Task: estimate the r2SCAN-L result for a neutral Pd antisite on the Pt site (Pd(Pt)) in Sc2PtPd (#123) (32-atom host supercell).
Answer: density of states within about 0.4 eV of the Fermi level 0.670 states/eV per atom

Q: What does hybrid DFT (HSE06) give for an Al atom occupying a Ge lattice site (Al(Ge)) (site 4 of 5) in SnGe5Te6 (#8) (substitution level 1/15)?
A: The calculated widest gap near the Fermi level is 0.238 eV and the calculated gap between filled and empty levels is 0.000 eV.

Q: What does DFT (PBEsol) give for a neutral S vacancy (site 2 of 3) in CdHgSTe (P3m1) (36-atom cell, from the pure elements) (remark: doubtful: a reported test of magnetic order or of stability may not show what is said of it)?
A: The defect formation energy is 1.6 eV.

Q: What does MACE-MPA-0 (machine-learned potential) give for a neutral Al monovacancy (V(Al)) in Y3AuAl3Si2 (#157) (pure-element reservoirs, 54-atom supercell)?
A: The defect formation energy is 1.1 eV.

Q: What does DFT (r2SCAN) give for the (10-10) face of FeCoSi (#189) (5.1 Å slab) (remark: doubtful)?
A: The work function is 4.5 eV.

Task: estimate the DFT (r2SCAN) result for a neutral Hf monovacancy (V(Hf)) (site 2 of 2) in Hf4C2SiGe (#187) (pure-element reservoirs, 32-atom supercell) (remark: doubtful).
Answer: defect formation energy 4.5 eV

Task: estimate the TM result for a Ta atom occupying an Y lattice site (Ta(Y)) (14-fold site) in Y6NiIn2 (#189) (substitution level 1/18) (remark: doubtful: it includes the strain energy of another functional's geometry).
Answer: substitution energy 1.2 eV

Task: estimate the DFT (PBEsol) result for ordered Ta0.375Nb0.625 (#123) (remark: without LO-TO splitting).
Answer: top optical phonon 214 cm-1

Task: estimate the TASK result for an Au atom occupying an Ag lattice site (Au(Ag)) in La2PdAgGe2 (#187) (with 11.1% gold).
Answer: density of states within about 0.4 eV of the Fermi level 0.526 states/eV per atom

Q: What does DFT (r2SCAN) give for ScCrW4 (Cm)?
A: The density of states within about 0.4 eV of the Fermi level is 0.712 states/eV per atom and the energy of mixing from ScCr5 and ScW5 in the C2/m structure is 0.796 meV/atom.

Task: estimate the DFT (PBEsol) result for the (1 0 0) face of Ti2NbGe2 (#127) (13.6 Å slab).
Answer: work function 4.2 eV

Task: estimate the PET-OMat-S (machine-learned potential) result for Ba2V2Ni2AsP3 (#5).
Answer: volume 20 Å³/atom

Task: estimate the PET-OMat-S (machine-learned potential) result for TiRh2Fe (#12).
Answer: volume 14 Å³/atom

Q: What does hybrid DFT (HSE06) give for the (0 0 1) face of YZr4N4 (#87) (4.5 Å slab)?
A: The calculated band gap is 0.0 eV.

Q: What does r2SCAN+rVV10 give for Ba8Pt3S (#166)?
A: The energy of formation is -0.9 eV/atom.

Task: estimate the DFT (r2SCAN) result for the (110) surface of Zr2N2O (C2/m) (11.7 Å film).
Answer: electron affinity 3.0 eV

Q: What does r2SCAN+rVV10+SOC give for the (11-20) face of SrLaIr2Ga2 (#164) (6.4 Å slab) (remark: doubtful: it includes the strain energy of another functional's geometry)?
A: The surface energy is 1.4 J/m2.

Task: estimate the TASK result for the (1 1 0) face of chalcopyrite LiAlTe2 (6.7 Å slab).
Answer: ionization energy 5.9 eV

Task: estimate the N12 result for H2MnOCl2 (Pnma) (remark: doubtful: it includes the strain energy of another functional's geometry).
Answer: energy of formation -1.0 eV/atom
Experiment gives H2MnOCl2 (Pnma) a formation enthalpy of -789.6 kJ/mol (298 K, quoted from the National Bureau of Standards tables).

Task: estimate the optB86b-vdW result for the (010) surface of NbPdSi (Pnma) (9.4 Å film) (remark: doubtful: it includes the strain energy of another functional's geometry).
Answer: surface energy 2.6 J/m2

Q: What does r2SCAN+rVV10 give for Al substituting for Ge (site 2 of 2) in Ge2Bi2Te5 (R3m) (1 in 8)?
A: The lattice constant a is 4.254 Å, the lattice constant c is 54.19 Å, the mean distance from the doped site to its 3 nearest neighbours is 2.776 Å and the change in volume per atom is -0.649 %.

Task: estimate the DFT (r2SCAN) result for Ba2Ag2Cu2Se3S (Cm) (remark: doubtful: the cell and its end members may not have kept one structure).
Answer: energy of mixing from BaAgCuSe2 and BaAgCuS2 in the Cmme structure -0.606 meV/atom

Task: estimate the DFT (PBEsol) result for a neutral Pd antisite on the Mg site (Pd(Mg)) in MgScPd6 (#123) (pure-element reservoirs, 32-atom supercell).
Answer: defect formation energy 1.7 eV

Task: estimate the hybrid DFT (HSE06) result for a neutral O monovacancy (V(O)) (site 2 of 2) in LaCu2InO4 (#164) (32-atom host supercell).
Answer: largest shift of a host atom 0.385 Å